With r²SCAN+rVV10, we obtain for Sn4AsTeSe2 [P2/m] a volume of 26.9 Å³ per atom.

Calculations on IrRhCoTi [Pmmm] with DFT-r2SCAN yield a volume of 13.4 Å³ per atom.

With DFT-r2SCAN, we obtain for La3PdGa5O14 [P321] a volume of 13.2 Å³ per atom.

With DFT-r2SCAN, we obtain for potassium octafluororhenate(VI) [Pnma] a volume of 14.2 Å³ per atom. Experiment gives K2ReF8 (Pnma) a volume of 14.98 Å³/atom (diffraction).

With r²SCAN+rVV10, we obtain for C4H12CuN2O6 [C2/c] a volume of 7.9 Å³ per atom. In experiments on it, the volume is 8.51 Å³/atom (diffraction).

Calculations on RbTl2HoCl6 [R3] with r²SCAN+rVV10 yield a volume of 32.2 Å³ per atom.

With DFT-r2SCAN, we obtain for Nb4Cr5MnFe2 [Amm2] a volume of 13.9 Å³ per atom.

Calculations on Zr4PSe5 [C2/m] with DFT-r2SCAN yield a volume of 23.2 Å³ per atom.

With r²SCAN+U, we obtain for cerous arsenate [P21/c] a volume of 13.6 Å³ per atom. In the lab, CeAsO4 (P21/c) shows a volume of 13.64 Å³/atom (293 K, diffraction).

With DFT-r2SCAN, we obtain for CaEuAuN [Cmcm] a volume of 20.4 Å³ per atom.

With r²SCAN+U, we obtain for IrFeY2O7 [Imma] a volume of 11.9 Å³ per atom.

With DFT-r2SCAN, we obtain for CuSr3Te2O9 [P-3m1] a volume of 13.4 Å³ per atom.